With r2SCAN+D3(BJ)-ATM, we obtain for NbSe2Br2 in C2/m (remark: doubtful) a mean clamped-ion dielectric constant of 6.636 and a long-wavelength index of refraction (isotropic average) of 2.576.
With DFT-LDA, we obtain for Se in C2/m (remark: doubtful) a mean density of states in a window of roughly ±0.2 eV centred on E$_F$ of 0.210 states/eV per atom.
With PET-OMat-S (machine-learned potential), we obtain for monoclinic Cu$_4$Ni$_3$ in C2/m, monoclinic an atomic volume of 11.3 Å3/atom.
With PBE+D3, we obtain for Al5InN6 in P-3m1 (+5.4% shear strain between [1-100] and [0001]) a computed E$_{gap}$ of 2.79 eV.
Calculations on cubic niobium nitride with r2SCAN meta-GGA yield a formation energy per atom of -1.11 eV per atom. Measurements on NbN (phase not stated) find a formation enthalpy of -236.4 kJ/mol (298.15 K).
With r2SCAN meta-GGA, we obtain for trigonal WAlCAs in P3m1, trigonal (remark: doubtful: it includes the strain energy of another functional's geometry) a formation energy per atom of 0.29 eV per atom.
With DFT-LDA, we obtain for trigonal Zn$_2$HgS$_2$Se in P3m1, trigonal a formation energy per atom of -0.61 eV per atom.
With DFT-LDA, we obtain for WZ gallium arsenide (remark: without LO-TO splitting) a highest optical phonon frequency at Γ of 270 1/cm. In the lab, GaAs (P63mc) shows a highest zone-centre phonon of 267 cm⁻¹ (nanostructure, Raman scattering at room temperature).
With DFT (PBEsol), we obtain for orthorhombic WHfSi$_4$ in Cmmm, orthorhombic a mean density of states in a window of roughly ±0.2 eV centred on E$_F$ of 0.326 states/eV per atom.
Calculations on tetragonal SnCSi$_6$ in P$\bar{4}$2m, tetragonal ((001) biaxial strain, ε$_∥$ = -1.5%, ε$_⊥$ = 0) with SevenNet-l3i5 (machine-learned potential) yield a strain-induced change in total energy of 5.625 meV/atom and a direction-averaged in-plane stress σ$_{ip}$ (positive for tension) of -3.240 GPa.
With RPBE, we obtain for hexagonal InAg in P$\bar{6}$m2, hexagonal a lowest zone-center optical phonon frequency (negative if imaginary) of 61.16 1/cm.
With DFT (PBEsol), we obtain for monoclinic molybdenum diphosphide in C2/m, monoclinic (uniaxial strain ε = -1% along [010]) a mean density of states in a window of roughly ±0.2 eV centred on E$_F$ of 0.214 states/eV per atom, a strain-induced change in total energy of 1.390 meV/atom and a stress along the uniaxial loading direction (positive for tension) of -3.067 GPa.
Calculations on Bi2O2S in I4/mmm with PBE+SOC yield a computed E$_{gap}$ of 0.58 eV.
With DFT (PBEsol), we obtain for Li2Ga2Se3S in Cm a lattice parameter a of 13.38 angstrom, a b-axis length of 3.928 angstrom, a c lattice constant of 6.783 angstrom, a crystal density of 3.991 g/cm3, an average nearest-neighbor distance of 2.350 angstrom and a β (conventional cell) of 99.78 degrees.
Calculations on TiReSi in P-62m (+2% uniaxial strain along [0001]) with SevenNet-l3i5 (machine-learned potential) yield an atomic volume of 14.6 Å3/atom.
With DFT-LDA, we obtain for a nanosheet of gallium selenide (uniaxial Δa/a$_0$ = +1%, with a the shortest lattice vector) (remark: without LO-TO splitting) a highest optical phonon frequency at Γ of 315 1/cm.
Calculations on trigonal GeSSe in P3m1, trigonal with rev-vdW-DF2 yield a bulk elastic modulus of 39 GPa.
With PBE+D3(BJ), we obtain for 1T-hafnium diselenide in P$\bar{3}$m1, trigonal (remark: without LO-TO splitting) a highest optical phonon frequency at Γ of 219 1/cm.
Calculations on 2H-copper gallium oxide (under biaxial strain of +0.8% in the (0001) plane) with GW (G₀W₀@PBEsol) yield a computed E$_g$^dir of 2.618 eV. As measured, unstrained CuGaO2 (Pna21) has a band gap of 1.47 eV (powder, diffuse reflectance absorption edge).
With MACE-MPA-0+D3(BJ) (machine-learned potential), we obtain for cubic lanthanum disilicate in Fd$\bar{3}$m, cubic (-2.4% uniaxial deformation along [001], cell otherwise fixed) a strain-induced change in total energy of 7.061 meV/atom and a stress along the uniaxial loading direction (positive for tension) of -8.544 GPa.
Calculations on trigonal NiBi$_3$O$_6$ in P31c, trigonal with PBE+U yield a formation energy per atom of -1.29 eV per atom.
With DFT (PBEsol), we obtain for rhombohedral TiIn$_2$SrO$_6$ in R32, rhombohedral a formation energy per atom of -2.07 eV per atom.
With DFT-LDA, we obtain for trigonal PtIrO$_4$ in P$\bar{3}$m1, trigonal ((0001) biaxial strain, ε$_∥$ = +1.6%, ε$_⊥$ = 0) a mean density of states in a window of roughly ±0.2 eV centred on E$_F$ of 0.461 states/eV per atom.
With PBE0, we obtain for orthorhombic InB$_2$N$_2$P in Amm2, orthorhombic a computed E$_g$^dir of 2.164 eV.
Calculations on Sc2O2S in P63/mmc with revPBE yield a conduction-band effective mass of 0.81 m_e.
Calculations on tetragonal SnCuO$_2$ in P4mm, tetragonal with rev-vdW-DF2 yield an atomic volume of 16.0 Å3/atom.
Calculations on BiBr in C2/m with DFT-LDA yield a conduction-band effective mass of 0.15 m_e.
Calculations on CuGaSe2 in Pmn21 (-1% biaxial strain in the (100) plane) with DFT-LDA yield a mean density of states in a window of roughly ±0.2 eV centred on E$_F$ of 0.047 states/eV per atom, a strain-induced change in total energy of 1.672 meV/atom and a direction-averaged in-plane stress σ$_{ip}$ (positive for tension) of -1.246 GPa.
Calculations on Ga1 In1 N4 Sc2 in P4̄2m, No. 111 (keeping the InGaAl₂N₄ lattice) with HSE06 hybrid DFT yield a computed E$_{gap}$ of 3.25 eV.
With MACE-MPA-0 (machine-learned potential), we obtain for tetragonal SnGaAg in I4mm, tetragonal (under biaxial strain of +2% in the (001) plane) an atomic volume of 21.8 Å3/atom.
With rSCAN, we obtain for MnFeB8 in P2/m a mean density of states in a window of roughly ±0.2 eV centred on E$_F$ of 0.157 states/eV per atom, a spin polarization P close to the Fermi level of -23.26 % and a maximum local spin moment of 0.698 Bohr magnetons.
With DFT (PBEsol), we obtain for HfZr2NbO8 in P-4m2 (-1.5% biaxial strain in the (110) plane) an ε$_{zz}$ (z normal to the (110) plane) of 0.737 %.